Calculated properties

1. L12 CrPd3, +6.75% [110]/[001] shear strain: r2SCAN (remark: not the ground state) lowest zone-centre optic mode frequency (negative when imaginary) 127.0 cm-1
2. In7P2As3Sb2 (R3m): r2SCAN E_form -0.30 eV atom⁻¹
3. Mn1 N2 Sn1 (I-42d): r2SCAN (remark: not the ground state) net spin moment 1.25 μB/atom
4. Ca2AuCu (P4/mmm): r2SCAN density of states within about 0.2 eV of the Fermi energy 0.675 states/eV per atom, average Fermi velocity 6.379 10⁵ m/s, direction-averaged ωp 6.457 eV, basal-plane Drude plasma energy ħω_p 6.550 eV, intraband plasma energy for polarisation parallel to the c axis 6.266 eV, direction-averaged ρλ 9.201 10⁻¹⁶ Ω m²
5. Hf1 Se2 Te2 Zr1 (P-3m1), (0001) plane strained biaxially by -1%: r2SCAN+rVV10 density of states within about 0.2 eV of the Fermi energy 0.216 states/eV per atom
6. Hg1 S6 Se2 Zn7 (P3m1): PBEsol hole conductivity effective mass (directional harmonic mean) 0.441 m₀, G_VRH 29.38 GPa, Young's modulus (Voigt–Reuss–Hill average) 77.53 GPa, elastic modulus C11 110.8 GPa, elastic modulus C12 54.08 GPa
7. Cu4 Nb1 (I4/m): PBEsol lowest zone-centre optic mode frequency (negative when imaginary) 132.6 cm-1
8. Pt1 S6 Sn1 Ti1 (R3), (0001) plane strained biaxially by +2.4%: HSE06+D3(BJ) (remark: without LO-TO splitting) highest Γ-point phonon frequency 334 cm-1
9. Br4 Li1 Na1 Sr1 (Cm), P = 4 GPa: HSE06 calculated VBM–CBM gap 5.48 eV
10. Br6 Ga1 Ge1 Rb1 (P312): HSE06 calculated VBM–CBM gap 2.87 eV
11. Br6 Cd1 Ge1 Li2 (R3), same cell size and shape as Li2CdSnBr6: r2SCAN calculated VBM–CBM gap 2.79 eV
12. P1 Pt3 Y1 (I4mm): PBEsol ρ0λ within the basal plane 16.39 10⁻¹⁶ Ω m², c-axis resistivity–mean free path product 20.82 10⁻¹⁶ Ω m², VRH Poisson's ratio 0.336, polycrystalline longitudinal sound velocity 4.546 km s⁻¹, transverse wave speed cT in a polycrystalline solid 2.259 km s⁻¹, θD^el 293.5 K
13. Al1 Ge1 Ru2 (P4/mmm): r2SCAN E_form -0.51 eV atom⁻¹
14. Mg1 N1 Zr3 (Pmmm), (100) plane strained biaxially by -2.4%: r2SCAN lowest zone-centre optic mode frequency (negative when imaginary) 143.3 cm-1
15. Ca1 Hf1 P1 (P4/nmm): r2SCAN+rVV10 V/N 21.4 Å³/atom
16. Al1 Ga1 In2 P4 (P3m1): r2SCAN (remark: without LO-TO splitting) highest Γ-point phonon frequency 439 cm-1
17. Al3 P2 Sb1 (P-4m2): HSE06 calculated Eg (direct) 1.259 eV
18. WP2 (Cmc21), +1% biaxial strain in the (001) plane: HSE06 calculated VBM–CBM gap 0.00 eV; vs experiment: unstrained WP2 (Cmc21): band gap = 0 eV (a metal, no gap)
19. Ga4 Hf1 Sb4 Sc3 (I4mm), same cell size and shape as HfTi3Ga4Sb4: PET-MAD-S 1.6 (machine-learned potential) lowest zone-centre optic mode frequency (negative when imaginary) 59.43 cm-1
20. Cl4 Cs2 Rb1 Tl1 (I4/mmm), +2% axial strain in the [001] direction: LDA E_strained − E_unstrained 1.932 meV per atom, stress along the uniaxial loading direction (positive for tension) 0.845 GPa
21. Nb3Mn2Pd (P4/mmm): vdW-DF-C09 V/N 14.7 Å³/atom
22. Si (Ia-3), +1% biaxial strain in the (111) plane: HSE06 V/N 18.4 Å³/atom; vs experiment: unstrained Si (Ia-3): volume = 18.26 Å³/atom (diffraction)
23. Hf1 N1 Zr2 (P63/mmc): PET-OMAD-S (machine-learned potential) E_form -1.00 eV atom⁻¹
24. 2H-WSe2, +2.25% [1-100]/[11-20] shear strain: LDA E_strained − E_unstrained 2.619 meV per atom, shear stress 1.896 GPa
25. zinc-blende SnC (F-43m): LDA mixing energy relative to C and Sn in the Fd-3m structure 762.6 meV per atom
26. AgHg2TlTe4 (I-42m): PBEsol G_VRH 13.34 GPa, Young's modulus (Voigt–Reuss–Hill average) 36.15 GPa, elastic modulus C11 51.42 GPa, elastic modulus C12 36.49 GPa, elastic modulus C13 36.36 GPa, elastic modulus C33 51.95 GPa
27. As1 Cu3 S4 (P-43m), (111) plane strained biaxially by +3%: PBEsol V/N 18.4 Å³/atom; vs experiment: unstrained As1 Cu3 S4 (Pmn21): volume = 18.46 Å³/atom (diffraction)
28. LaNiO2 (P4/mmm), -1.6% biaxial strain in the (001) plane: r2SCAN (remark: doubtful; without LO-TO splitting) highest Γ-point phonon frequency 598 cm-1
29. Ba1 Ni3 (R-3m), -2% axial strain in the [0001] direction: HSE06 V/N 18.8 Å³/atom
30. half-Heusler NbRuSb (F-43m), -3.6% biaxial strain in the (001) plane: r2SCAN ρ 9.297 g cm⁻³, ⟨dNN⟩ 2.639 angstrom, min. Ru–1NN distance 2.639 angstrom, longest Ru bond length in the first coordination shell 2.639 angstrom, out-of-plane strain ε⊥ for the (001) orientation 3.737 %
31. Al6 Cu1 Ta1 (P4/mmm): MS-PBEl V/N 15.5 Å³/atom
32. Zr2S2SeTe (P3m1): LDA+SOC density of states within about 0.2 eV of the Fermi energy 0.229 states/eV per atom